Benchmark for CuAlO2 (R-3m)

Density
- calculated, PBEsol: 5.518 g/cm³
- calculated, r2SCAN: 5.51 g/cm³
- expt.: 5.104 g/cm³ (rhombohedral, X-ray)
- expt.: 5.06 g/cm³ (delafossite)

Highest zone-center phonon (calculated without LO-TO splitting)
- calculated, PBEsol: 607.8 cm⁻¹
- calculated, MACE-MPA-0 (machine-learned potential): 588 cm⁻¹
- calculated, SevenNet-0 (machine-learned potential): 633.6 cm⁻¹
- expt.: 767 cm⁻¹ (delafossite, powder, Raman spectroscopy)

Lattice constant c
- calculated, r2SCAN: 16.27 Å
- calculated, PBEsol: 16.21 Å
- expt.: 16.939 Å (delafossite)
- expt.: 16.94 Å (3-layer polytype, powder)
- expt.: 16.929 Å (powder X-ray diffraction)